We ran PBEsol on trigonal Ge2LaSn2 [P-3m1] and found that its calculated band gap is 0.00 eV.

When orthorhombic Ga3In2N4Sb [Imm2] is calculated with r2SCAN, the calculated band gap is 0.00 eV.

When CdTi2C [R3m] is calculated with r2SCAN, the calculated band gap is 0.00 eV.

We ran HSE06 on monoclinic Al5As2P3 [C2] and found that its calculated band gap is 2.19 eV.

When tetragonal TaW4 [I4/m] is calculated with HISS, the calculated band gap is 0.00 eV.

When In2Al2PSb3 [P-4m2] is calculated with PBEsol, the calculated band gap is 0.41 eV.

When tetragonal MoNi [P4/mmm] (fixed MoIr cell) is calculated with HISS, the calculated band gap is 0.00 eV.

When CsPbSb [P3m1] is calculated with HSEsol, the calculated band gap is 0.70 eV.

We ran RS-DDH on hexagonal CsS [P-6m2] and found that its calculated band gap is 3.49 eV.

When Mg4MnSe2Te3 [Imm2] is calculated with PBEsol (remark: not the ground state), the calculated band gap is 0.81 eV.

We ran HSE06+D3(BJ) on δ-GaSe [P63mc] (+2% uniaxial strain along [1-100], other dimensions held) and found that its calculated band gap is 1.64 eV. Experimentally, GaSe (P63mc) has a band gap of 2.3 eV (film, 3 layers, 77 K, scanning tunnelling spectroscopy).

When Pd2CuSn4 [R-3m] (at 3 GPa) is calculated with r2SCAN, the calculated band gap is 0.00 eV.

We ran HISS+SOC on monoclinic AgCdInS3 [Cm] and found that its calculated band gap is 1.80 eV.

We ran evGW0@r2SCAN on rhombohedral Br3CsPb [R-3c] (ε_biax = -1.5% in the (0001) plane) and found that its calculated band gap is 3.26 eV.

When monoclinic I2Se2Zr [C2/m] is calculated with HSE06+D3(BJ), the calculated band gap is 1.74 eV.

When orthorhombic CoP2RuY [F222] is calculated with HSE06, the calculated band gap is 0.00 eV.